Computed values

β-disodium disulfide was studied in GGA-PBEsol, where its volume equals 21.6 Å³/atom. In experiments on NaS (R-3m), the volume is 26.23 Å³/atom (diffraction). Within MS2, Si7C (P-43m, cubic) (under biaxial strain of -1.5% in the (001) plane) is found to have a volume of 16.9 Å³/atom. Hf2BiKO6 (Pmm2, orthorhombic) (at 5 GPa) was studied in GGA-PBEsol, where its volume equals 13.6 Å³/atom. ZnCdTe2 (R3m, rhombohedral) was studied in bond-order (force field), where its volume equals 30.7 Å³/atom. Nb2Zr4C3N3 (P-3m1, trigonal) was studied in GGA-PBEsol, where its volume equals 11.7 Å³/atom. Within GGA-PBEsol, Zr2HfSiO8 (R-3m, rhombohedral) is found to have a volume of 10.1 Å³/atom. diamond (carbon) was studied in rVV10, where its volume equals 5.8 Å³/atom. When it is measured, the volume is 5.67 Å³/atom (293 K, diffraction). Within PET-MAD-S 1.6 (machine-learned potential), Au2CaSi2 (I4/mmm, tetragonal) (at 6 GPa) is found to have a volume of 17.9 Å³/atom. Experimentally, Au2CaSi2 (I4/mmm) at ambient pressure has a volume of 18.70 Å³/atom (diffraction).